compound & symmetry & system & experiment & functional & remark & result \\
\hline
(010) Mg$_2$ZnSi$_3$N$_6$ surface & Cm & 4.6-Å-thick slab & - & HSE06@PBE & - & computed band-gap energy 2.35 eV \\
ilmenite-type LiNbO3 & R-3 & - & LiNbO3 (R3c): formation enthalpy -1338 kJ/mol & DFT-PBE & doubtful: it includes the strain energy of another functional's geometry & E$_f$ -2.53 eV atom⁻¹ \\
ordered Sn$_{0.25}$Ge$_{0.625}$Si$_{0.125}$ & I$\bar{4}$ & P$_{Si}$ center, 1 out of 4 & - & revPBE & doubtful: it includes the strain energy of another functional's geometry & substitution energy E$_{sub}$ 0.25 eV \\
(110) antifluorite disodium selenide surface & - & 19.4-Å-thick slab & - & HSE06@PBE & - & IP 5.28 eV \\
LiNbO3-type TiFeO$_3$ & - & - & - & PBE+U & - & computed highest occupied to lowest unoccupied eigenvalue gap 1.619 eV \\
CdI2-type iron diiodide & - & V$_{I}^{0}$ center, 24-atom supercell & - & r²SCAN+rVV10 & - & density of electronic states g(E) within roughly 0.4 eV on either side of the Fermi level 0.560 states/eV per atom; spin polarization near E$_F$ -34.82 %; cell spin magnetic moment 0.730 Bohr magnetons; maximum local spin moment 3.487 Bohr magnetons \\
aluminum orthotantalate (AlTaO$_4$) & Cmmm & - & - & DFT-PBE & - & computed band-gap energy 1.97 eV \\
ordered Cd$_{0.25}$Zn$_{0.75}$S$_{0.5}$Se$_{0.5}$ & P3m1 & V$_{Cd}^{0}$ center, 32-atom cell, μ$_i$ = μ$_i$(pure element) & - & PBE+D3 & doubtful & defect formation enthalpy ΔH$_f$ 2.44 eV \\
ThCr2Si2-type LaCo$_2$P$_2$ & I4/mmm & - & - & DFT-PBE & - & density of electronic states g(E) within roughly 0.4 eV on either side of the Fermi level 0.794 states/eV per atom \\
Sn$_3$S$_2$Se$_4$ & C2/m & nanosheet, thickness 1 layer & - & HSE06@PBE & - & electron affinity 4.98 eV \\
zirconium nickel germanide (ZrNiGe$_2$) & Pmn2$_1$ & (100) face, 3.9-Å-thick slab & - & RPBE & - & workfunction 4.27 eV \\
nickel(II) metavanadate (NiV$_2$O$_6$) & C2/m & - & - & rev-vdW-DF2 & doubtful & direction-averaged hole mass m$_h$ (harmonic mean) 3.889 m_0 \\
titanium palladium silicide (TiPdSi$_2$) & Pmn2$_1$ & (100) face, 7.8-Å-thick slab & - & WC & - & workfunction 4.48 eV \\
platinum palladium silicide (PtPdSi$_2$) & P2$_1$/m & (001) face, 18.2-Å-thick slab & - & DFT-PBE & - & surface formation energy 1.54 J/m2 \\
(111) Cu3Au-type MnPt$_3$ surface & - & 8.9-Å-thick slab & - & r²SCAN+rVV10 & doubtful: it includes the strain energy of another functional's geometry & surface formation energy 2.15 J/m2 \\
HfNbO8Zr2 & I-42m & - & - & DFT-PBE & - & computed band-gap energy 0.00 eV \\
yttrium platinum antimonide (YPtSb) & F$\bar{4}$3m & (110) face, 4.6-Å-thick slab & bulk YPtSb (F-43m): band gap 0.16 eV (high-temperature resistivity) & hybrid DFT (HSE06) & - & computed band-gap energy 0.53 eV \\
iron palladium (FePd) & R$\bar{3}$m & (11$\bar{2}$0) face, 9.5-Å-thick slab & - & DFT-PBE & - & net magnetic moment μ 1.64 μ_B/atom \\
(100) D023 hafnium trialuminide surface & I4/mmm & 6.0-Å-thick slab & - & r²SCAN+rVV10 & doubtful: it includes the strain energy of another functional's geometry & surface formation energy 2.04 J/m2 \\
ordered Zr$_{0.5}$Ti$_{0.5}$Se$_{1.5}$Te$_{0.5}$ & Pm & - & - & DFT (LDA) & - & density of electronic states g(E) within roughly 0.2 eV on either side of the Fermi level 0.312 states/eV per atom \\
gallium lutetium oxide (GaLuO$_3$) & Cm & V$_{Lu}^{0}$ center (6-fold site), 30-atom supercell & - & WC & - & cell spin magnetic moment 3 Bohr magnetons; maximum local spin moment 0.464 Bohr magnetons \\
Cs3RbF4 & Pm-3m & neutral F vacancy (next to 4 Cs and 2 Rb), 32-atom cell, from the pure elements & - & DFT (r2SCAN) & - & defect formation enthalpy ΔH$_f$ 6.24 eV \\
CGeSi$_6$ & P3m1 & - & - & DFT-PBE & - & lattice parameter a 3.689 Å; cell length c 12.33 Å \\
yttrium tantalum oxide (Y$_3$TaO$_7$) & Cmcm & - & - & HSE06@PBE & - & computed band-gap energy 5.38 eV \\
ordered Ta$_{0.5}$Nb$_{0.5}$Co$_3$ & P4/mmm & Mo$_{Ta}$ center, 1 out of 4 & - & DFT-PBEsol & - & substitution energy E$_{sub}$ 0.76 eV \\
zinc-blende Si$_{0.5}$Ge$_{0.5}$ & F$\bar{4}$3m & H$_{i}^{0}$ center, 54-atom supercell & - & DFT (r2SCAN) & doubtful: the moment doesn't fit the electron count, so bands are partly filled on this k-mesh & cell spin magnetic moment 0.615 Bohr magnetons; maximum local spin moment 0.016 Bohr magnetons \\
half-Heusler LiMgBi & F-43m & neutral Bi vacancy, 24-atom cell, from the pure elements & - & MACE-MPA-0 (machine-learned potential) & - & defect formation enthalpy ΔH$_f$ 2.48 eV \\
rhombohedral K2Sn2O3 & R-3m & Ga substituting for Sn, 1 in 8 & - & DFT-PBE & doubtful: the moment doesn't fit the electron count, so bands are partly filled on this k-mesh & cell spin magnetic moment 0.749 Bohr magnetons; maximum local spin moment 0.166 Bohr magnetons \\
hafnium oxide (Hf$_3$O$_8$) & Cmmm & - & - & DFT-PBE & - & volume 14.0 Å3/atom \\
(110) zinc-blende aluminium nitride surface & - & 4.7-Å-thick slab & - & PET-OMAD-S+D3(BJ) (machine-learned potential) & - & surface formation energy 2.89 J/m2 \\
Pt-Pd-Bi compound Pt$_3$PdBi$_8$ & R$\bar{3}$ & (0001) face, 3.9-Å-thick slab & - & PET-OMat-S (machine-learned potential) & - & surface formation energy 0.34 J/m2 \\
strontium beryllium oxide (SrBe$_3$O$_4$) & P$\bar{6}$2c & K$_{Sr}$ center, 1 out of 6 & - & DFT-PBE & doubtful: the moment doesn't fit the electron count, so bands are partly filled on this k-mesh & cell spin magnetic moment 0.851 Bohr magnetons; maximum local spin moment 0.086 Bohr magnetons \\